First-principles data

| compound | symmetry | system | experiment | functional | remark | result |
|---|---|---|---|---|---|---|
| Ag4Cu3 | I4mm | - | - | PET-OMat-S (machine-learned potential) | - | energy of formation 0.1 eV per atom |
| MgB₂GeO₆ | R-3 | - | - | GGA-PBEsol | - | energy of formation -2.4 eV per atom |
| InAlAsSb | R3m | substitutional cadmium impurity at the indium site (next to 1 As and 3 Sb), 1 of 8 replaced | - | HSE | doubtful | net spin moment of the cell 0.000 μB; largest spin moment on one atom 0.000 μB |
| GaAl₅As₅Sb | P3m1 | neutral arsenic vacancy (site 2 of 5), 48-atom host supercell | - | GAM | - | calculated gap between filled and empty levels 0.000 eV |
| magnesium vanadium zinc oxide (Mg₆VZnO₈) | P4/mmm | neutral oxygen vacancy (next to 5 Mg and 1 V), 32-atom host supercell, chemical potentials taken from the elemental phases | - | r2SCAN+D3(BJ)-ATM | - | defect formation energy 7.0 eV |
| zirconium molybdenum nitride (ZrMoN₂) | P31m | - | - | PET-OMat-S+D3(BJ) (machine-learned potential) | - | bulk modulus 275 GPa |
| RaBiO₂I | Cmcm | - | - | r²SCAN | - | bulk modulus 35 GPa |
| barium osmium hydride (Ba₂OsH₆) | Fm-3m | (111) face, 18.4 Å thick layer | - | N12-SX | - | ionization potential 3.0 eV |
| Ir₂Al₃ intermetallic | P-3m1 | - | - | DFT-LDA | - | density of states within about 0.4 eV of the Fermi level 0.484 states/eV per atom |
| calcium tungsten nitride (Ca₃WN₃) | P6₃/m | substitutional carbon impurity at the nitrogen site, 1 of 12 replaced | - | GGA-PBEsol | - | substitution energy 2.1 eV |
| barium indium oxide (Ba₂In₂O₅) | C2/m | substitutional potassium impurity at the barium site, x_K = 12.5% | Ba2In2O5 (Ima2): optical gap = 2.94 eV (at an unstated temperature, by diffuse reflectance spectroscopy, on a polycrystal) | r²SCAN | doubtful | calculated widest gap near the Fermi level 1.185 eV |
| V₄Cr₃Ir intermetallic | P4/mmm | substitutional hafnium impurity at the vanadium site, 1 of 16 replaced | - | OFR2 | - | density of states within about 0.4 eV of the Fermi level 0.633 states/eV per atom |
| rubidium silver carbide (RbAgC₂) | P4/mmm | substitutional arsenic impurity at the carbon site, 1 of 16 replaced | - | r²SCAN | - | mean distance from the doped site to its nearest neighbour 1.751 Å; change in volume per atom 1.183 % |
| In2Ga6AsSb7 | Cm | - | - | r²SCAN | - | lattice constant a 7.573 Å; lattice constant b 4.372 Å; lattice constant c 28.76 Å |
| AuSnSb | P213 | (001) surface, 13.3 Å film | - | GGA-PBEsol | - | work function 4.3 eV |
| V₂Ru₃Ir₃ intermetallic | P-6m2 | neutral iridium antisite on the vanadium site (site 2 of 2), 24-atom host supercell, chemical potentials taken from the elemental phases | - | PET-OMAD-S (machine-learned potential) | - | defect formation energy 1.1 eV |
| GdSI | Pmmn | sheet, 1 layer | - | rVV10 | - | energy of formation -2.0 eV per atom |
| BaHfSe3 | Cmcm | (010) surface, 10.7 Å film | - | HISS+SOC | - | ionization potential 5.2 eV |
| Ga₂SiO₅ | Cmcm | substitutional nickel impurity at the gallium site, x_Ni = 25% | - | r²SCAN | - | net spin moment of the cell 1 μB; largest spin moment on one atom 0.850 μB |
| Mg₂Cd₂STe₃ (010) | Cm | 11.1 Å thick layer | - | HISS | doubtful: it includes the strain energy of another functional's geometry | surface energy 0.3 J/m² |
| SrB₂C₂ | I4/mcm | - | - | PET-OMat-S (machine-learned potential) | - | volume 12 Å³ per atom |
| Ga₃Al₂NP₄ (010) | Cm | 7.5 Å thick layer | - | PBEsol+D3(BJ) | - | electron affinity 4.0 eV |
| KLaTi2O6 | Imm2 | neutral La-on-K antisite, 40-atom cell, from the pure elements | - | GGA-PBEsol | doubtful | defect formation energy -3.7 eV |
| Ta₄Ru₃Al intermetallic | P4/mmm | - | - | GGA-PBEsol | without LO-TO splitting | top optical phonon 292 cm⁻¹ |
| scandium nitride (Sc₂N) | R-3m | - | - | GGA-PBEsol | - | elastic constant C33 195.0 GPa; elastic constant C44 20.46 GPa; Poisson's ratio (Hill average) 0.296; longitudinal speed of sound in a polycrystal 6.770 km/s; transverse speed of sound in a polycrystal 3.645 km/s; elastic Debye temperature 484.1 K |
| In3GaTeSeS2 | Pm | - | - | DD-RSH-CAM | - | calculated band gap 1.4 eV |
| indium copper oxide (InCu₃O₂) | Cmce | (010) face, 11.0 Å thick layer | - | HISS | - | electron affinity 4.3 eV |
| Ti₃Cr₃CN₅ | P3m1 | substitutional phosphorus impurity at the nitrogen site (site 1 of 5), 1 of 20 replaced | - | PET-OMat-S (machine-learned potential) | not the ground state | substitution energy 4.1 eV |
| InAl4N5 | I-4 | - | - | GGA-PBEsol | - | bulk modulus 186 GPa |
| Sc2SbS | R3m | (11-20) surface, 7.4 Å film | - | DFT-LDA | - | work function 4.1 eV |
| copper aluminum selenide (CuAl₂Se₄) | P-42m | - | - | HSE | - | density of states within about 0.4 eV of the Fermi level 0.411 states/eV per atom |
| yttrium platinum sulfide (Y₅PtS₄) | I4/mmm | (100) face, 5.9 Å thick layer | - | r2SCAN+SOC | - | work function 2.8 eV |